Calculated properties

silver(I) chromate (space group Pnma), with r2SCAN cell and atomic positions
functional: hybrid DFT (HSE06)
calculated bandgap: 2.48 eV
experiment: band gap = 1.75 eV (powder)